HSE06 run on antimony trisulfide, sheet, both in-plane lattice constants changed by -1% finished: calculated smallest direct gap = 1.364 eV
SevenNet-l3i5 (machine-learned potential) run on MnCoB2 in P21/m finished: volume = 8.0 Å³/atom
WC run on Nb2CN in P4/mmm finished: density of states within about 0.2 eV of the Fermi level = 0.429 states/eV per atom, mean Fermi velocity = 8.130 10⁵ m/s
PET-OMat-S+D3(BJ) (machine-learned potential) run on demicheleite-(Br) (bismuth sulfobromide) in Pnma finished: volume = 26.8 Å³/atom; vs experimental value: volume 26.00 Å³/atom (diffraction)
GGA-PBE run on Ba2InNbO6 in P4/mmm finished: density = 6.441 g/cm³, mean distance to the nearest neighbour = 2.204 Å, lattice constant a = 4.179 Å, lattice constant c = 8.537 Å, mean distance from the Nb site to its 2 nearest neighbours = 1.939 Å
PET-OMAD-S+D3(BJ) (machine-learned potential) run on Y2ScInN4 in I4/mmm, biaxial ε∥ = +2%, (110) plane finished: energy relative to the unstrained cell = 11.19 meV/atom, mean in-plane stress, positive in tension = 6.929 GPa
GGA-PBEsol run on Hf2N2S in P63/mmc, biaxial ε∥ = -1.5%, (0001) plane finished: lattice constant a = 3.504 Å, lattice constant c = 12.77 Å, density = 10.20 g/cm³, mean distance to the nearest neighbour = 2.211 Å, shortest distance from S to its first shell of neighbours = 2.758 Å, longest distance from S to its first shell of neighbours = 3.086 Å
GGA-PBEsol run on GeSn2N4 in Pm, at a pressure of 4 GPa finished: lattice constant a = 8.345 Å, lattice constant b = 3.275 Å, lattice constant c = 8.302 Å, density = 6.091 g/cm³, mean distance to the nearest neighbour = 1.927 Å, shortest distance from Sn to its first shell of neighbours = 1.987 Å
Stillinger-Weber (force field) run on Cd3HgTe4 in Cm, biaxial ε∥ = +2%, (100) plane finished: volume = 34.7 Å³/atom
CHGNet 0.3.0 (machine-learned potential) run on ZrTiS4 in P4/nbm finished: volume = 19.6 Å³/atom
GGA-PBE run on GeSiO4 in Cmmm, +1.12% shear strain between [001] and [100] finished: lowest optical phonon at the zone centre (negative if imaginary) = 178.7 cm⁻¹
PET-OMAD-S+D3(BJ) (machine-learned potential) run on ZrSn3S8 in R-3m (remark: without LO-TO splitting) finished: top optical phonon = 333 cm-1
GGA-PBE run on YLuO3 in P3m1, biaxial ε∥ = -3%, (0001) plane finished: volume = 13.1 Å³/atom
PBE+D3(BJ) run on ZrMoTeO8 in P3m1 finished: lattice constant a = 5.856 Å, lattice constant c = 6.240 Å, density = 3.967 g/cm³, mean distance to the nearest neighbour = 1.819 Å
PBE+U run on Sr5V4O15 in P-3m1 finished: calculated gap between filled and empty bands at the mesh's k-points, which can be wider than the band gap (0 if under 0.1 eV) = 1.45 eV
PET-OMat-S (machine-learned potential) run on Cd5ZnS3Se3 in P3m1, biaxial ε∥ = +0.5%, (0001) plane finished: volume = 27.1 Å³/atom
GGA-PBEsol run on ZrOSe in P4/nmm finished: bulk modulus = 160 GPa
GGA-PBE run on In3AlAs4 in Pmmm finished: density of states within about 0.2 eV of the Fermi level = 0.367 states/eV per atom
GGA-PBEsol run on CaSnZr2O6 in P4/mmm (remark: doubtful) finished: mean electron mass = 0.71 m_e
GGA-PBEsol run on paraelectric lithium niobate, biaxial ε∥ = +3%, (0001) plane finished: volume = 11.0 Å³/atom; vs experimental value: unstrained LiNbO3 (R-3c): volume 10.29 Å³/atom (diffraction)
r²SCAN run on Rb2VO3F in Pnma finished: largest spin moment on one atom = 0.000 μB
GGA-PBE run on CoCu3Al5 in P2/m, at a pressure of 4 GPa finished: density of states within about 0.2 eV of the Fermi level = 0.421 states/eV per atom, spin polarisation near the Fermi level = -8.01 %
GGA-PBE run on rocksalt indium phosphide finished: density of states within about 0.2 eV of the Fermi level = 0.521 states/eV per atom, mean Fermi velocity = 7.295 10⁵ m/s
GGA-PBEsol run on silica in Cmce, uniaxial [010] strain of +1.5%, laterally clamped finished: energy relative to the unstrained cell = 0.731 meV/atom, uniaxial stress, positive in tension = 1.003 GPa